## rhodium triantimonide in Im3̄, no. 204
r²SCAN+D4 results
incompressibility: 101 GPa
lab value: bulk modulus = 95 GPa (skutterudite, powder, 298 K, Birch fit below 10 GPa, B0' fixed at 6, high-pressure XRD)

## MoPt2-type Pt₂V
SCAN results
volume per atom: 14.2 Å³/atom
lab value: volume = 14.39 Å³/atom (diffraction)

## Bi6Cu3S10I in Pnma
PBEsol results
volume per atom: 23.1 Å³/atom
lab value: volume = 23.98 Å³/atom (296 K, diffraction)

## fluorite-type SrCl2 in Fm-3m
LDA results
ω_max(Γ) with LO-TO splitting: 236 1/cm
LO(Γ) frequency: 236 1/cm
lab value: zone-centre LO phonon = 228 cm⁻¹ (fluorite, F1u mode, infrared)

## CdK₃B₅O₁₀ in P2₁/c, no. 14
RPBE results
remark: it relaxed far from the starting structure
lattice parameter a: 8.075 Å
lattice constant b: 20.062 Å
cell parameter along the c axis: 8.702 Å
crystallographic angle β: 120.95 deg

## Cs2CuCl4 in Pnma
LAK results
remark: in its own antiferromagnetic order
net magnetic moment μ: 0.00 μB/atom
lab value: Cs2CuCl4 (I4/mmm): saturation moment per atom = 0.1457 μB (along c, 2 K, magnetometry)

## chalcopyrite copper indium diselenide
rev-vdW-DF2 results
P-wave velocity: 3.87 km/s
transverse sound velocity vt: 1.91 km/s
T_Debye: 216 K
lab value: longitudinal speed of sound = 4.143 km/s (polycrystal, 295 K, ultrasonic pulse-echo), transverse speed of sound = 1.982 km/s (polycrystal, 295 K, ultrasonic pulse-echo), Debye temperature = 222 K (calorimetric, low-temperature heat capacity)

## titanium nitride
PBEsol results
ωTO(Γ): 536 1/cm

## 1T-chromium ditelluride in P3̄m1, no. 164
RPBE results
remark: in its own antiferromagnetic order
net magnetic moment μ: 0.00 μB/atom
lab value: saturation moment per atom = 0.7 μB (magnetisation)

## antiferroelectric potassium cyanide
BEEF-vdW results
calculated smallest direct band-gap energy Eg,dir: 5.64 eV

## BaFe2Se3 in Pnma
vdW-DF-cx results
lattice parameter a: 11.418 Å
lattice constant b: 5.331 Å
cell parameter along the c axis: 8.978 Å
lab value: a = 11.883, b = 5.414, c = 9.141 Å (5 K, diffraction, on the paper's own axes)

## aluminum chloride in C2/m, no. 12
revPBE results
remark: it relaxed far from the starting structure
volume per atom: 32.2 Å³/atom
lab value: volume = 22.09 Å³/atom (diffraction)

## rock-salt SrSe in Fm-3m, on the r2SCAN+rVV10 structure
mTASK results
calculated smallest direct band-gap energy Eg,dir: 4.76 eV
lab value: smallest direct gap = 4.47 eV (NaCl type, single crystal, 2 K, direct gap at X point)

## orthorhombic SiS2 in Ibam
PBE results
volume per atom: 33.0 Å³/atom
lab value: volume = 24.65 Å³/atom (diffraction)

## cesium thiocyanate in Pnma, no. 62
optB86b-vdW results
lattice parameter a: 7.924 Å
lattice constant b: 6.201 Å
cell parameter along the c axis: 8.331 Å
lab value: a = 7.978, b = 6.332, c = 8.332 Å (diffraction, on the paper's own axes)

## ferrite (iron)
rVV10 results
net magnetic moment μ: 2.12 μB/atom
lab value: saturation moment per atom = 2.22 μB (bulk)

## Pt₃Ta in P2₁/m, no. 11
PET-OMat (a learned potential that was trained on PBE), at its own relaxed structure and not DFT's results
E_form: -0.73 eV per atom

## InTlP₂Se₆ in P1̄, no. 2
LDA results
lattice parameter a: 6.351 Å
lattice constant b: 7.355 Å
cell parameter along the c axis: 11.924 Å
unit-cell parameter α: 99.94 deg
crystallographic angle β: 93.90 deg
unit-cell parameter γ: 114.40 deg

## AlTi₂C MAX phase
r2SCAN results
shear modulus (isotropic average): 123 GPa
isotropic Young's modulus: 289 GPa
isotropic Poisson ratio ν: 0.172
stiffness matrix element C11: 325 GPa
stiffness matrix element C12: 65.7 GPa
stiffness matrix element C13: 62.1 GPa
lab value: shear modulus = 118 GPa, Young's modulus = 277 GPa (MAX phase), Poisson's ratio = 0.19 (polycrystal, ultrasonic speeds of sound)

## erbium disilicide in P6/mmm, no. 191
BLYP results
lattice parameter a: 4.161 Å
cell parameter along the c axis: 3.975 Å
lab value: a = 3.78 Å (hexagonal)

## Heusler SnMnNi₂
revPBE+D3 results
remark: D3 may have made this false
volume per atom: 13.3 Å³/atom
lab value: volume = 13.85 Å³/atom (diffraction)

## braunite Mn₇SiO₁₂
r²SCANh results
net magnetic moment μ: 1.45 μB/atom

## thallium bismuth sulfide in R3̄m, no. 166, structure relaxed with r2SCAN+rVV10
DD-RSH-CAM results
remark: without spin–orbit coupling, which may invert its bands
calculated band gap Eg: 0.68 eV
lab value: band gap = 0.4 eV

## Pt₂Gd in Fd3̄m, no. 227
r²SCAN+rVV10, corrected for spin-orbit coupling results
E_form: -1.13 eV per atom
lab value: formation enthalpy = -299.9 kJ/mol (powder, direct synthesis calorimetry)